Task: estimate the DFT-LDA result for Mo4S5Se3 [Pm] (Pm-ordered, unlike-pair fraction 50%).
Answer: E_form -0.95 eV atom⁻¹

Q: What does PBE+U give for CsMnSe2O8 [C2]?
A: The E_form is -1.50 eV atom⁻¹.

Task: estimate the GGA-PBEsol result for Hf3Si3N8 [P-6] (remark: doubtful).
Answer: direction-averaged hole mass mh (harmonic mean) 3.470 m0

Q: What does RPBE give for FeNiO2 [C2/m] (-0.5% strain applied along the [010] axis)?
A: The largest local spin magnetic moment μ_spin is 3.448 μB, the E_strain is -0.019 meV per atom and the uniaxial tensile stress (negative in compression) is -0.520 GPa.

Task: estimate the GGA-PBEsol result for Hf5SiN8 [F-43m].
Answer: direction-averaged hole mass mh (harmonic mean) 0.704 m0, shear modulus (VRH average) 108.7 GPa, Hill-averaged Young's modulus 283.0 GPa, elastic modulus C11 379.2 GPa and elastic modulus C12 167.8 GPa

Q: What does r²SCAN give for HfNb7C2N6 [Pmm2] ((100) plane strained biaxially by -1.2%)?
A: The unit-cell parameter a is 4.431 angstrom, the b-axis length is 4.365 angstrom, the unit-cell parameter c is 8.910 angstrom, the crystal density is 9.029 g/cm3, the average nearest-neighbour interatomic distance is 2.186 angstrom and the minimum distance from Nb to its nearest neighbors is 2.175 angstrom.

Task: estimate the GGA-PBEsol result for monoclinic zirconium(IV) oxide (+1% strain applied along the [001] axis).
Answer: E_strain 0.533 meV per atom and uniaxial tensile stress (negative in compression) 1.822 GPa

Task: estimate the GGA-PBE result for Pt3Zn3AlSn [Amm2] (at 3 GPa).
Answer: unit-cell parameter a 4.197 angstrom, b-axis length 7.264 angstrom, unit-cell parameter c 8.207 angstrom, crystal density 12.30 g/cm3, average nearest-neighbour interatomic distance 2.609 angstrom and minimum distance from Pt to its nearest neighbors 2.537 angstrom

Task: estimate the GGA-PBEsol result for HfSnO4 [Cmmm] ((001) plane strained biaxially by -1%).
Answer: mean atomic volume 12.2 Å³/atom

Q: What does GGA-PBEsol give for Hf3SiO8 [Pmm2] (constrained to the Hf3TiO8 lattice)?
A: The effective mass of electrons is 0.49 m0.

Task: estimate the GGA-PBEsol result for chalcopyrite LiInSe2 [I-42d].
Answer: crystal density 4.492 g/cm3, average nearest-neighbour interatomic distance 2.545 angstrom, unit-cell parameter a 5.950 angstrom, unit-cell parameter c 11.68 angstrom and average nearest-neighbor distance at the 4-coordinate Li site 2.529 angstrom
As measured, it has a = 5.807, c = 11.81 Å (powder). As measured, LiInSe2 (orthorhombic, Pna21) has a density of 4.47 g/cm³.

Task: estimate the HSE06@PBE result for Ca2In2O5 [Ima2] (+1% (001) biaxial strain, out-of-plane dimension fixed).
Answer: calculated energy gap 2.18 eV

Task: estimate the r²SCAN result for Ti2CSn MAX phase [P6_3/mmc] ([0001]–[1-100] shear strain: +2.25%).
Answer: average nearest-neighbour interatomic distance 2.330 angstrom, minimum distance from Sn to its nearest neighbors 2.913 angstrom and longest Sn bond length in the first coordination shell 3.170 angstrom

Q: What does GGA-PBEsol give for TiSi3O8 [P3m1]?
A: The unit-cell parameter a is 5.381 angstrom, the unit-cell parameter c is 8.979 angstrom, the crystal density is 1.918 g/cm3 and the average nearest-neighbour interatomic distance is 1.630 angstrom.

Q: What does PET-OMat-S (machine-learned potential) give for ZrW3N4 [C2/m] (remark: without LO-TO splitting)?
A: The top zone-centre optical mode is 606 cm⁻¹.

Q: What does HSE06@PBE give for InGaAlP3 [P3m1] ([0001]–[11-20] shear strain: +4.5%)?
A: The calculated minimum vertical band gap is 1.704 eV.

Q: What does r²SCAN give for Ba2PSbO6 [Fm-3m] (remark: without LO-TO splitting)?
A: The top zone-centre optical mode is 695 cm⁻¹.

Task: estimate the non-SCC DFTB (tight binding) result for quartz (silicon(IV) oxide) [P3_221] ((0001) plane strained biaxially by -2%).
Answer: mean atomic volume 11.8 Å³/atom
Experiment gives unstrained SiO2 (P3221) a volume of 12.54 Å³/atom (diffraction).

Task: estimate the GGA-PBEsol result for HfTiIr2Si4 [Pm] (-3% uniaxial strain along [010]).
Answer: average DOS within approximately ±0.2 eV of the Fermi level 0.551 states/eV per atom, E_strain 5.952 meV per atom and uniaxial tensile stress (negative in compression) -4.044 GPa

Q: What does DFT-LDA give for ZrHfCN [R3m] (constrained to the ZrTaCN lattice)?
A: The calculated energy gap is 0.00 eV.

Q: What does r²SCAN give for Hf3ZrO8 [P-4m2] (constrained to the Hf3TiO8 lattice)?
A: The average nearest-neighbour interatomic distance is 2.047 angstrom and the average nearest-neighbor distance at the 4-coordinate Zr site is 2.057 angstrom.

Task: estimate the optB86b-vdW result for Si3Ge7C2 [Cm].
Answer: E_form 0.39 eV atom⁻¹

Q: What does PET-OMAD-S (machine-learned potential) give for Al6NP3Sb2 [P3m1]?
A: The E_form is -0.29 eV atom⁻¹.

Q: What does GGA-PBEsol give for MnFePtNi9 [P4mm] (-2.4% (110) biaxial strain, out-of-plane dimension fixed)?
A: The magnetic moment is 0.96 μB per atom.